{"compound": "Rb5AuSe3", "space_group": "P-62m, no. 189", "method": "r2SCAN+D3(BJ)", "calculated band gap [eV]": 0.9}
{"compound": "hexagonal MoP", "method": "DFT (PBEsol)", "lattice parameter a [angstrom]": 3.209, "cell length c [angstrom]": 3.173, "crystal density [g cm⁻³]": 7.449, "average nearest-neighbor distance [angstrom]": 2.439, "experimental value": "a = 3.23, c = 3.207 Å (WC type, hexagonal), density = 7.34 g/cm³ (hexagonal, 298 K)"}
{"compound": "NiPb3P4", "space_group": "I-42m", "system": "+1% biaxial strain in the (100) plane", "method": "DFT-LDA", "average volume per atom [Å^3/atom]": 24}
{"compound": "Y3TiO6", "space_group": "P-62m, no. 189", "system": "(0001) in-plane biaxial strain of +2.25%", "method": "r2SCAN meta-GGA", "mean density of states in a window of roughly ±0.2 eV centred on EF [states/eV per atom]": 0.370, "near-EF spin polarization [%]": 75.84, "largest atomic spin magnetic moment [Bohr magnetons]": 0.651, "average in-plane stress (σxx + σyy)/2 (tensile > 0) [GPa]": 3.314}
{"compound": "YLuO3", "space_group": "P3m1, no. 156", "system": "(0001) in-plane biaxial strain of +1.5%", "method": "DFT (PBE)", "electron effective mass m* [m_e]": 0.43}
{"compound": "CuPt-ordered In0.5Ga0.5P", "space_group": "R3m, no. 160", "system": "(0001) in-plane biaxial strain of -2%", "method": "DFT (PBE)", "calculated minimum direct band gap [eV]": 0.620, "experimental value": "unstrained In0.5Ga0.5P (CuPt-ordered, R3m): band gap = 1.85 eV (298 K, ordered alloy, smallest gap observed)"}
{"compound": "ordered Ge0.25Si0.75", "space_group": "P3m1, no. 156", "system": "+2.4% (0001) biaxial strain, out-of-plane dimension fixed", "method": "PBE0@PBE", "calculated band gap [eV]": 1.4}
{"compound": "ZnSe", "space_group": "P63mc", "system": "on the lattice of ZnS", "method": "DFT (PBE)", "compression modulus [GPa]": 108, "experimental value": "unstrained ZnSe (F-43m): bulk modulus = 64 GPa"}
{"compound": "ZnIn2Se4", "space_group": "Fd-3m, no. 227", "method": "PBE+D4", "remark": "doubtful: the gap is so narrow that the bands may be crossed or inverted", "calculated minimum direct band gap [eV]": 0.200, "experimental value": "ZnIn2Se4 (alloy, I-42m): smallest direct gap = 1.82 eV"}
{"compound": "GaScAl2O6", "space_group": "R3, no. 146", "system": "-2.25% (0001) biaxial strain, out-of-plane dimension fixed", "method": "AM05", "remark": "doubtful", "electron effective mass m* [m_e]": 0.53}
{"compound": "KNa2Cl3", "space_group": "Immm, no. 71", "system": "uniaxial strain ∥ [100]: +3%", "method": "DFT (PBEsol)", "lattice parameter a [angstrom]": 4.194, "b lattice parameter [angstrom]": 5.878, "cell length c [angstrom]": 12.17, "crystal density [g cm⁻³]": 2.119, "average nearest-neighbor distance [angstrom]": 2.834, "distance from potassium to the closest atom in its first coordination shell [angstrom]": 2.939}
{"compound": "Ca2SO", "space_group": "P4/mmm, no. 123", "method": "SevenNet-0 (machine-learned potential)", "compression modulus [GPa]": 67}
{"compound": "HfZrTi2Si8", "space_group": "Amm2, no. 38", "system": "+2% (001) biaxial strain, out-of-plane dimension fixed", "method": "DFT (PBEsol)", "mean density of states in a window of roughly ±0.4 eV centred on EF [states/eV per atom]": 0.295, "strain energy per atom [meV per atom]": 13.73, "average in-plane stress (σxx + σyy)/2 (tensile > 0) [GPa]": 6.973}
{"compound": "L12 HfAl3", "space_group": "Pm-3m", "method": "r2SCAN meta-GGA", "average volume per atom [Å^3/atom]": 17}
{"compound": "PdPtSbSn", "space_group": "P3m1, no. 156", "system": "fixed PdPtSbBi cell", "method": "revTPSS", "mean density of states in a window of roughly ±0.2 eV centred on EF [states/eV per atom]": 0.463, "Fermi velocity averaged over the Fermi surface [10⁵ m/s]": 7.072}
{"compound": "GaB5N6", "space_group": "P-62m, no. 189", "system": "(11-20) in-plane biaxial strain of -0.8%", "method": "SCAN", "hole conductivity effective mass (directional harmonic mean) [m_e]": 0.927}